Simulation summary

## 1T-ZrS2 (space group No. 164)
r²SCAN+rVV10 results
bulk modulus: 38 GPa
lab value: bulk modulus 32.7 GPa (powder, synchrotron XRD without pressure medium)

## AgMg4Ba5 (space group No. 123)
r²SCAN results
real dielectric function ε_1(633 nm): 0.79
optical dielectric constant (imaginary part, 633 nm): 11

## Cr(BF4)2 (space group C2/c)
r²SCAN+U results
opposite-spin valence band edge below the VBM: 3.71 eV
width of the fully spin-polarized energy window above the CBM: 2.31 eV

## Ru2NbMg (space group No. 123)
r²SCAN results
wavelength of the dip in reflectivity: 410 nm
dip reflectance: 50 %

## CoAsP (space group No. 4)
r²SCAN results
single-crystal elastic constant C46: -31.9 GPa

## C15H19ClO3 (space group P-1)
r²SCAN+rVV10 results
effective mass m_n* for electrons 2° away from the a axis: 4.7 mₑ
electron m* at 12° relative to [01−1]: 47 mₑ

## Ga5Mg3 (space group No. 63)
r²SCAN results
ε_2^inter(0.5 eV): 38
ε_2^inter(0.75 eV): 33
ε_2^inter(1 eV): 37
ε_2^inter(1.25 eV): 37
ε_2^inter(1.5 eV): 40
ε_2^inter(2 eV): 52

## SnBiCsI6 (space group No. 149)
r²SCAN+rVV10 results
convex hull distance ΔE_hull: 58 meV atom⁻¹
energy of cohesion: 2.49 eV atom⁻¹
ρ: 4.52 g/cc
formation energy with SOC: -0.720 eV atom⁻¹